DFT results

| compound | symmetry | case | functional | remark | result | measured |
|---|---|---|---|---|---|---|
| Mn$_2$BaPSb | #107 | - | r²SCAN | - | density of states within about 0.2 eV of the Fermi level 0.526 states/eV per atom; spin polarisation near the Fermi level -16.33 %; largest spin moment on one atom 2.317 μB | - |
| Ga4Al3PAs6 | R3m | - | r2SCAN0 | - | calculated band gap 2.72 eV | - |
| Mg6MnAs2 | P-62m | +1.5% uniaxial strain along [0001] | GGA-PBEsol | - | energy relative to the unstrained cell 0.792 meV/atom; uniaxial stress, positive in tension 0.671 GPa | - |
| In4Al2N3As3 | P3m1 | at 6 GPa | GGA-PBEsol | - | volume 18.3 Å³/atom | - |
| TaTi3Co12 | Immm | - | PBEsol+DMFT | - | largest lasting moment of a d shell in the paramagnet 0.558 μB; largest instantaneous moment of a d shell 1.621 μB; mass enhancement of the quasiparticles 1.840 | - |
| VMg$_4$O$_5$ | #87 | parallel spins | HSE | - | net moment 0.30 μB/atom | - |
| ScBiO4 | Cmmm | - | WC | - | calculated band gap 0.40 eV | - |
| GaWP | #5 | - | MACE-MPA-0 (machine-learned potential) | - | shear modulus (Hill average) 68.73 GPa; Young's modulus (Hill average) 181.4 GPa; Poisson's ratio (Hill average) 0.320; longitudinal speed of sound in a polycrystal 4.853 km/s; transverse speed of sound in a polycrystal 2.499 km/s; elastic Debye temperature 343.2 K | - |
| Rh$_6$V$_7$ | #166 | - | GGA-PBEsol | - | density of states within about 0.4 eV of the Fermi level 1.097 states/eV per atom; spin polarisation near the Fermi level -0.34 %; largest spin moment on one atom 0.334 μB | - |
| wurtzite-stannite HgCu$_2$GeS$_4$ | - | +0.75% (010) biaxial strain | HSE | - | volume 20.4 Å³/atom | unstrained HgCu2GeS4 (I-42m): volume = 19.84 Å³/atom (diffraction) |
| CuAlCo$_5$ | #107 | +1.6% (001) biaxial strain | HSE | doubtful: the cell isn't fully relaxed | volume 12.1 Å³/atom | - |
| HfRuBr6 | P-31m | - | B1WC | - | calculated smallest direct gap 2.834 eV | - |
| NbVN2 | Imm2 | - | GGA-PBEsol | - | volume 9.6 Å³/atom | - |
| Cd2InSbO6 | R3 | +2.25% uniaxial strain along [0001] | HSE | doubtful: two programs disagree under PBEsol | hole mass (harmonic mean over directions) 2.120 m_e | - |
| GaAuSr$_2$ | #38 | - | MACE-MPA-0 (machine-learned potential) | doubtful: it relaxed to a cell whose proportions differ from the given one's by over 8% | energy of formation -0.57 eV/atom | - |
| AlFe$_2$Ge | #139 | - | vdW-DF2 | doubtful: it includes the strain energy of another functional's geometry | energy relative to the P4/mmm order with 67% unlike pairs -11.98 meV/atom | - |
| rock-salt dipotassium disulfide | - | - | GGA-PBEsol | - | volume 31.5 Å³/atom | - |
| LaFeSi3 | I4mm | -1.5% uniaxial strain along [110] | r²SCAN | - | density of states within about 0.2 eV of the Fermi level 0.436 states/eV per atom; energy relative to the unstrained cell 2.198 meV/atom; uniaxial stress, positive in tension -2.845 GPa | - |
| AgLi$_3$I$_4$ | #25 | - | HSE | - | density 3.926 g/cm³; mean distance to the nearest neighbour 2.783 Å | - |
| CrCa$_2$As$_3$ | #2 | - | GGA-PBEsol | - | calculated band gap 0.00 eV | - |
| CoLiCs$_2$C$_6$N$_6$ | #225 | - | r²SCAN | - | volume 17.8 Å³/atom | - |
| MnNaSi$_2$O$_6$ | #15 | in the ferromagnetic phase | HSE | - | net moment 0.40 μB/atom | - |
| ZnHg$_2$MgTe$_4$ | #25 | uniaxial strain ε = -2% along [001] | r²SCAN | - | hole mass (harmonic mean over directions) 0.163 m_e; energy relative to the unstrained cell 1.047 meV/atom; uniaxial stress, positive in tension -0.500 GPa | - |
| Rb4BeAsP | P1 | - | GGA-PBEsol | - | energy of formation -0.35 eV/atom | - |